Q: What does DD-r2SCANH give for a substitutional Y impurity at the Ta site (Y_Ta) in O5Ta2 in Cmmm (1 in 8)?
A: The theoretical largest gap near EF is 3.050 eV, the theoretical E_gap (HOMO-LUMO) is 0.993 eV, the total spin moment ms of the cell is 2 μ_B and the highest spin magnetic moment among all atomic sites is 0.625 μ_B.
In experiments on undoped O5Ta2 (phase not stated), the band gap is 4.0 eV.

Task: estimate the HSE06 result for a substitutional Se impurity at the Bi site (Se_Bi) in Ba4BiOP in I4mm (1 in 5).
Answer: theoretical largest gap near EF 1.182 eV and theoretical E_gap (HOMO-LUMO) 0.000 eV

Task: estimate the HSE06 result for F substituting for O (site 2 of 8) in Hf3ZrO8 in Pm (1 in 16).
Answer: theoretical largest gap near EF 4.356 eV and theoretical E_gap (HOMO-LUMO) 0.000 eV

Task: estimate the r²SCAN result for a substitutional Nb impurity at the Sn site (Nb_Sn) in LN-type O3SnZn (7.14% Nb).
Answer: theoretical largest gap near EF 2.100 eV and theoretical E_gap (HOMO-LUMO) 0.000 eV
Experimentally, undoped O3SnZn (R3c) has a band gap of 3.4 eV.

Task: estimate the HSE06 result for a substitutional Ti impurity at the Sc site (Ti_Sc) (site 2 of 2) in GaN4Sc2Y in Pm (1 in 8).
Answer: theoretical largest gap near EF 2.456 eV and theoretical E_gap (HOMO-LUMO) 0.000 eV

Q: What does HSE06 give for a substitutional Au impurity at the Zn site (Au_Zn) in Hg3S2Se2Zn in Cmm2 (1 in 4)?
A: The theoretical largest gap near EF is 0.619 eV and the theoretical E_gap (HOMO-LUMO) is 0.000 eV.

Task: estimate the HSE06 result for neutral antisite In on the Sn sublattice (In_Sn) in In2O6SnSr in R3 (40-atom cell).
Answer: theoretical largest gap near EF 2.260 eV, theoretical E_gap (HOMO-LUMO) 0.503 eV, total spin moment ms of the cell 1 μ_B and highest spin magnetic moment among all atomic sites 0.240 μ_B

Q: What does r²SCAN give for a substitutional Bi impurity at the S site (Bi_S) (site 3 of 3) in AgCd2GaS4 in Pmn21 (1 in 16)?
A: The theoretical largest gap near EF is 0.533 eV and the theoretical E_gap (HOMO-LUMO) is 0.533 eV.
In the lab, undoped AgCd2GaS4 (Pmn21) shows a band gap of 2.28 eV (single crystal, 297 K, optical absorption edge).

Q: What does HSE06 give for NaBeSb in P63/mmc?
A: The theoretical largest gap near EF is 1.494 eV and the theoretical E_gap (HOMO-LUMO) is 1.494 eV.

Task: estimate the HSE06 result for baddeleyite-type NOTa.
Answer: theoretical largest gap near EF 3.105 eV and theoretical E_gap (HOMO-LUMO) 3.105 eV
In experiments on it, the band gap is 2.5 eV.

Task: estimate the PBEsol result for CaN2Si in I-42d.
Answer: theoretical largest gap near EF 3.980 eV and theoretical E_gap (HOMO-LUMO) 3.980 eV
In experiments on CaN2Si (orthorhombic, Pbca), the optical gap is 4.16 eV (approximate value, diffuse reflection spectrum).

Q: What does HISS give for the neutral Sr vacancy (V_Sr) (site 1 of 3) in BaO12Sr3Zr4 in Pm (40-atom cell)?
A: The theoretical largest gap near EF is 4.705 eV, the theoretical E_gap (HOMO-LUMO) is 0.712 eV, the total spin moment ms of the cell is 2 μ_B and the highest spin magnetic moment among all atomic sites is 0.650 μ_B.

Task: estimate the r²SCAN result for a neutral N vacancy (site 6 of 8) in In3Ga5N8 in Pm (32-atom cell).
Answer: theoretical largest gap near EF 1.473 eV and theoretical E_gap (HOMO-LUMO) 0.000 eV

Q: What does LDA give for AsCs2Te3 in P21/c?
A: The theoretical largest gap near EF is 0.783 eV and the theoretical E_gap (HOMO-LUMO) is 0.783 eV.

Q: What does HSE06 give for Ba2LaRuO6 in R-3 (remark: not the ground state)?
A: The theoretical largest gap near EF is 2.253 eV, the theoretical E_gap (HOMO-LUMO) is 2.253 eV and the highest spin magnetic moment among all atomic sites is 2.200 μ_B.
As measured, Ba2LaRuO6 (P-1) has an ordered moment of 1.96 μB (powder, for Ru, neutron diffraction).

Task: estimate the HSE06 result for the neutral O vacancy (V_O) (next to 2 Ta) in BiK4O12Ta3 in Im-3m (40-atom cell) (remark: doubtful: the cell's symmetry or starting geometry may have kept it from a lower structure).
Answer: theoretical largest gap near EF 1.568 eV and theoretical E_gap (HOMO-LUMO) 0.000 eV

Q: What does HISS give for a substitutional Cu impurity at the S site (Cu_S) in O3S in P21/c (1 in 8)?
A: The theoretical largest gap near EF is 4.458 eV, the theoretical E_gap (HOMO-LUMO) is 2.096 eV, the total spin moment ms of the cell is 3 μ_B and the highest spin magnetic moment among all atomic sites is 1.444 μ_B.

Q: What does DD-PBE0 give for Cd3SSe2 in Cc?
A: The theoretical largest gap near EF is 1.705 eV and the theoretical E_gap (HOMO-LUMO) is 1.705 eV.

Task: estimate the r2SCAN+rVV10 result for a substitutional Sb impurity at the Sn site (Sb_Sn) (4-fold site) in GeN8Si3Sn2 in R3m (1 in 4).
Answer: theoretical largest gap near EF 1.294 eV and theoretical E_gap (HOMO-LUMO) 0.000 eV

Q: What does HSE06 give for a substitutional O impurity at the F site (O_F) (3-fold site) in orthorhombic F3KMn in Pnma (8.33% O) (remark: not the ground state; doubtful: this method may have relaxed the cell to another structure than the given one)?
A: The theoretical largest gap near EF is 2.059 eV and the theoretical E_gap (HOMO-LUMO) is 2.059 eV.

Q: What does r²SCAN give for a nanosheet of At2Cd?
A: The theoretical largest gap near EF is 2.365 eV and the theoretical E_gap (HOMO-LUMO) is 2.365 eV.

Q: What does r2SCANh give for S2TeZn3 in Cc?
A: The theoretical largest gap near EF is 2.657 eV and the theoretical E_gap (HOMO-LUMO) is 2.657 eV.

Q: What does HSE06 give for a neutral Al vacancy in AlBiO4 in Cmmm (24-atom cell)?
A: The theoretical largest gap near EF is 0.441 eV, the theoretical E_gap (HOMO-LUMO) is 0.000 eV, the total spin moment ms of the cell is 3 μ_B and the highest spin magnetic moment among all atomic sites is 0.570 μ_B.

Q: What does PBEsol give for As substituting for P in RbKAuP in Ama2 (1 in 8)?
A: The theoretical largest gap near EF is 0.857 eV and the theoretical E_gap (HOMO-LUMO) is 0.857 eV.